With HSE06, we obtain for LaCd3As3 [Cmcm] a calculated least direct gap of 0.98 eV.

With r²SCAN, we obtain for MgFe6Ge6 (magnesium iron germanide) [P6/mmm, hexagonal] a mean energy of a set of vacancies of 0.83 eV.

When ZrMo2 (Fd-3m) is measured, the density is 8.605 g/cm³ (C15 Laves, polycrystal, theoretical density from lattice constant, XRD). Calculations on C15 ZrMo2 [Fd-3m, cubic] with r²SCAN yield a density of 8.58 g/cm³, an energy above competing phases of -106 meV/atom, a cohesive energy of 5.78 eV/atom and a states at Fermi level of 0.50 per eV per atom.

Calculations on Heusler Ni2TiGa with r²SCAN yield a bulk modulus of 183 GPa.

Calculations on the (100) surface of Ag2CuSbO4 [P1] with r²SCAN yield a surface energy of 0.48 J/m2.

In the lab, CdAl2Se4 (I-4) shows a band gap of 3.07 eV (single crystal, 85 K, transmittance and reflectance). Calculations on defect chalcopyrite CdAl2Se4 with HSE06 yield a calculated band gap of 3.14 eV.

Calculations on the (112) face of intermetallic YZrRu2 [P4/mmm, tetragonal] with PBEsol yield a surface energy of 2.12 J/m2.

Calculations on the (-111) face of Cd15Be8PdO24 (cadmium beryllium palladium oxide) [P1, triclinic] with r²SCAN yield a surface energy of 0.94 J/m2.

Calculations on LuYO2F2 [R3m, rhombohedral] with an estimate of Ce³⁺'s light (r2SCAN+U ΔSCF and a learned potential's force constants) yield an estimated Stokes shift of Ce³⁺ of 0.19 eV and an estimated width of each of Ce³⁺'s two emission bands at 300 K of 188 meV.

With r²SCAN, we obtain for the (331) face of intermetallic ZrVTc2 [Fm-3m, cubic] a surface energy of 2.73 J/m2.

With r2SCAN+rVV10, we obtain for intermetallic Sr8AuBi5 [I-4, tetragonal] a formation energy of -1.07 eV/atom.

With r²SCAN, we obtain for RbErTe4 (rubidium erbium telluride) [P4/nbm, tetragonal] (remark: 4f moments left out) a magnetic moment of 0.00 μB/atom.

When NaZr2(PO4)3 (R-3c) is measured, the density is 3.2 g/cm³ (ceramic, X-ray density, XRD Rietveld refinement). Calculations on NASICON-type NaZr2(PO4)3 with r2SCAN+rVV10 yield a density of 3.20 g/cm³, an energy above competing phases of -36 meV/atom and a cohesive energy of 6.19 eV/atom.

With LDA, we obtain for intermetallic TiCu2 [Cmcm, orthorhombic] (compare: mixture) a calculated band gap in LDA of 0.00 eV.

Calculations on the (110) face of Heusler Co2FeSi with r²SCAN yield an adsorption energy of F by r2SCAN of -0.717 eV.

Calculations on intermetallic Pd2MnAl [I4/mmm, tetragonal] with PBEsol yield a calculated band gap of 0.00 eV.

Calculations on the (010) face of intermetallic TaW [Cmmm, orthorhombic] with r²SCAN yield a surface energy of 2.95 J/m2.

With r²SCAN, we obtain for an isolated Ir impurity in Nb5B6 (niobium boride) [Cmmm, orthorhombic] a heat of solution of Ir on Nb's site of 1.02 eV, a heat of solution of Ir on Nb's site at saturation of 1.61 eV and a change of volume by one atom of Ir on Nb's site of -3.0 Å³.

With HSE06, we obtain for Sr3Ga2N4 (strontium gallium nitride) [Pnna, orthorhombic] a formation energy of -0.63 eV/atom.

Calculations on Mg5TeSe4 [I-4m2] with r²SCAN yield a magnetic moment of 0.00 μB/atom.

With r²SCAN, we obtain for the (001) surface of MgPd5Sb [P4/mmm] a work function of 4.80 eV.

Calculations on Sn on P's site in epsilon-VO(PO4) [Cc] with r2SCAN, against HSE06's band edges yield a defect's donor level, below the conduction-band bottom of 2.09 eV, a defect's acceptor level, above the valence-band top of 1.22 eV and a defect's deepest level, from the nearer band edge of 1.22 eV.

Calculations on CsCu2TaSe4 (cesium copper tantalum selenide) [Ama2, orthorhombic] with derived from HSE06, and from the study of doping limits (r2SCAN+rVV10, against HSE06's band edges) yield a span between the two doping limits of 2.21 eV.

With r²SCAN, we obtain for Ta3Mo2 [R-3m] a shear modulus of 79 GPa and a Young's modulus of 212 GPa.